Calculated properties

SrSn2 (space group P-3m1); DFT (LDA); E_f -0.59 eV per atom
Nb2IrCo5 (space group Amm2); PET-OMat-S (machine-learned potential); frequency of the lowest Γ-point optical mode (negative values denote imaginary frequencies) 106.6 cm^-1
LiSc2TaO6 (space group R3), (0001) in-plane biaxial strain of +2.25%, no out-of-plane cell relaxation; G0W0+BSE; electron–hole binding energy of the lowest direct excitonic state 1.140 eV; optical gap (lowest bright exciton) 5.138 eV; refractive index at 589 nm including excitonic effects 2.111
Pb5GeTe6 (space group C2/m); DFT (LDA) (remark: doubtful: it includes the strain energy of another functional's geometry); E_f -0.27 eV per atom
TaRh2Zn (space group Fm-3m); DFT-r2SCAN; atomic volume 14.6 Å3/atom
TiTa2W (space group Immm); DFT-HSE06; mean density of states in a window of roughly ±0.4 eV centred on E_F 0.867 states/eV per atom
Ti4MoWC4 (space group Pm), +1.5% equibiaxial strain in (001); DFT-PBEsol; atomic volume 11.6 Å3/atom
Al3P2As (space group P3m1); GFN1-xTB (tight binding); incompressibility 69 GPa
Ca3LaAl8 (space group P3m1); DFT-HSE06; calculated band gap E_g 0.00 eV
V2B (space group I4/mcm); WC; mean density of states in a window of roughly ±0.4 eV centred on E_F 0.606 states/eV per atom
Ba2ZnSi (space group R3m); DFT-r2SCAN; ρ_0λ within the basal plane 35.91 10⁻¹⁶ Ω m²; c-axis resistivity scaling figure of merit (ρ_0λ) 55.86 10⁻¹⁶ Ω m²
SnSi7C2Ge6 (space group Imm2); DFT (LDA) (remark: doubtful: it includes the strain energy of another functional's geometry); E_f 0.34 eV per atom
TaMoW6 (space group Cmmm); r²SCAN+SOC; E_f -0.05 eV per atom
ScIrCoIn (space group F-43m); SevenNet-l3i5 (machine-learned potential) (remark: without LO-TO splitting); highest phonon wavenumber at q = 0 (without LO–TO splitting) 200 cm^-1
BeGeAs2 (space group I-42d); DFT-HSE06; calculated band gap E_g 1.30 eV
Pb5SSe2Te2 (space group R-3m); DFT-PBEsol; frequency of the lowest Γ-point optical mode (negative values denote imaginary frequencies) 29.19 cm^-1; mean phonon thermal conductivity κ_ph at a temperature of 300 K 1.070 W m⁻¹ K⁻¹; κ_lat ⊥ c at 300 K 1.069 W m⁻¹ K⁻¹; phonon thermal conductivity along the c-axis at 300 K 1.071 W m⁻¹ K⁻¹; average lattice thermal conductivity of the isotopically pure crystal at 300 K 1.072 W m⁻¹ K⁻¹
Zn2LaCu (space group F-43m); MACE-MPA-0 (machine-learned potential); atomic volume 20.1 Å3/atom
W2IrCo (space group P4/mmm), lattice fixed to that of W2IrRh; HSEsol; mean density of states in a window of roughly ±0.2 eV centred on E_F 0.354 states/eV per atom; mean magnitude of the group velocity on the Fermi surface 8.438 10⁵ m/s
TeOF2 (space group P1); optB86b-vdW (remark: doubtful: it relaxed to a cell whose proportions differ from the given one's by over 8%); atomic volume 14.9 Å3/atom; vs experimental value: TeOF2 (P21): volume = 15.07 Å³/atom (diffraction)
Rb3NbSe3Te (space group R3m); r²SCAN+D3(BJ); ε_s 7.7
ZnAl2O4 spinel (space group Fd-3m), -1.5% uniaxial strain along [110]; WC; atomic volume 9.5 Å3/atom; vs experimental value: unstrained ZnAl2O4 (Fd-3m): volume = 9.44 Å³/atom (diffraction)
BaCu2TiO3Se (space group P1); r²SCAN+D3(BJ)-ATM; hole effective mass (harmonic mean over directions) 3.537 m_e
BaCaPtO3 (space group C2/m); DFT-PBEsol; E_f -2.09 eV per atom
TaIrCoNi (space group I-4m2); DFT-PBEsol; net spin moment 0.21 μ_B/atom